DFT results

According to HSE06, zinc monoarsenide (Pbca, No. 61) (P = 4 GPa) (remark: doubtful) has a calculated Eg (direct) of 1.582 eV.
According to HSE06, K2Li2SeTe (P4mm, No. 99) (ε = +2.4% along [110], all other strain components zero) has a calculated Eg (direct) of 3.163 eV, a strain-induced change in total energy of 2.154 meV per atom and a uniaxial stress σ (positive in tension) of 1.024 GPa.
At the QSGW level, KNaAu2Se2 (Amm2) shows a calculated Eg (direct) of 3.819 eV.
At the BEEF-vdW level, Mg4Se2SnTe3 (R3m, No. 160) (under biaxial strain of +2% in the (0001) plane) shows a calculated Eg (direct) of 0.993 eV.
At the r2SCAN level, anatase-type zirconium dioxide (I4_1/amd, No. 141) (under biaxial strain of -1.2% in the (110) plane) shows a calculated Eg (direct) of 4.620 eV. Measurements on unstrained ZrO2 (monoclinic, P21/c) find a smallest direct gap of 5.3 eV (electron energy loss spectroscopy).
According to optB86b-vdW, Ga4AlP5 (I-4) has a calculated Eg (direct) of 2.056 eV.
At the r2SCAN+D3(BJ) level, AlLuS6Y2 (R3, No. 146) shows a calculated Eg (direct) of 2.849 eV.
According to B3PW91, RbMgInBr6 (P312) has a calculated Eg (direct) of 4.336 eV.
At the GW (G₀W₀@HSE06) level, Cl6NaRb2Sc (Fm-3m, No. 225) shows a calculated Eg (direct) of 7.878 eV and a median optical transition energy of 14.30 eV.
According to PBEsol, MgPb2S2Se (Immm) has a calculated Eg (direct) of 1.236 eV.
At the DD-RSH-CAM level, H2LuO2Y (P-4m2, No. 115) shows a calculated Eg (direct) of 6.333 eV.
According to HISS+SOC, CaO6SeSn (P312, No. 149) has a calculated Eg (direct) of 5.826 eV, a hole effective mass (harmonic mean over directions) of 4.562 m_e, a shear modulus (VRH average) of 62.31 GPa, an E_VRH of 159.6 GPa, an elastic stiffness coefficient c11 of 296.3 GPa and an elastic stiffness coefficient c12 of 137.3 GPa.